Q: What does HSE06 give for Al<sub>4</sub>NPAs<sub>2</sub> in P-42m?
A: The elastic constant C33 is 151.6 GPa, the elastic constant C44 is 71.28 GPa, the Poisson's ratio (Hill average) is 0.260, the Vickers hardness (empirical estimate) is 8.588 GPa, the longitudinal speed of sound in a polycrystal is 7.167 km/s and the transverse speed of sound in a polycrystal is 4.079 km/s.

Task: estimate the PBEsol+SOC result for CaZn<sub>2</sub>P<sub>2</sub> (calcium zinc phosphide) in P-3m1.
Answer: theoretical band gap 0.71 eV

Q: What does AM05 give for CdSiF6 in R-3?
A: The theoretical band gap is 4.86 eV.

Task: estimate the PBEsol result for Rb<sub>2</sub>PdOSe in Imm2 (+5.4% shear deformation between [010] and [001]).
Answer: theoretical smallest direct gap 1.428 eV

Q: What does rSCAN give for GaAl2P2Sb in I-4m2?
A: The volume is 23.1 Å³ per atom.

Task: estimate the AM05 result for intermetallic Ti<sub>4</sub>RhPd in P4/mmm (-2% isotropic strain within the (001) plane).
Answer: density of states within about 0.2 eV of the Fermi level 0.683 states/eV per atom, energy relative to the unstrained cell 7.191 meV/atom and mean in-plane stress, positive in tension -3.588 GPa

Q: What does LDA give for B2 PdCu in Pm-3m?
A: The volume is 12.6 Å³ per atom.
Experimentally, PdCu (Pm-3m) has a volume of 13.34 Å³/atom (diffraction).

Task: estimate the PBEsol result for Zr<sub>2</sub>Ti<sub>2</sub>PbSb (zirconium titanium lead antimonide) in I4mm.
Answer: bulk modulus 119 GPa

Task: estimate the HSE03 result for Ta<sub>2</sub>PdSi<sub>2</sub> (tantalum palladium silicide) in Immm.
Answer: density of states within about 0.2 eV of the Fermi level 0.216 states/eV per atom

Q: What does r²SCAN+rVV10 give for wurtzite SiC (+0.75% isotropic strain within the (11-20) plane)?
A: The volume is 10.4 Å³ per atom.
When unstrained SiC (P63mc) is measured, the volume is 10.34 Å³/atom (diffraction).

Task: estimate the r2SCAN result for FrRb<sub>2</sub>Ag<sub>3</sub>As<sub>2</sub> (francium rubidium silver arsenide) in R-3m.
Answer: volume 31.3 Å³ per atom

Q: What does LDA give for normal spinel MgAl<sub>2</sub>O<sub>4</sub> (uniaxially strained by -1% along [110])?
A: The energy relative to the unstrained cell is 0.885 meV/atom and the uniaxial stress, positive in tension is -2.845 GPa.

Q: What does WC give for IrB (iridium boride) in P6<sub>3</sub>/mmc?
A: The volume is 10.4 Å³ per atom.

Q: What does HSE06 give for Ti<sub>2</sub>AlC (titanium aluminum carbide) in R3m?
A: The density of states within about 0.2 eV of the Fermi level is 0.236 states/eV per atom and the mean Fermi velocity is 5.691 10⁵ m/s.

Q: What does PBEsol give for Cd<sub>2</sub>Zn<sub>3</sub>S<sub>4</sub>Se in R3m?
A: The energy of formation is -0.70 eV per atom.

Task: estimate the PBEsol result for Fe7Ga in Fm-3m (remark: doubtful: the cell isn't fully relaxed).
Answer: lowest optical phonon at the zone centre (negative if imaginary) 140.2 cm⁻¹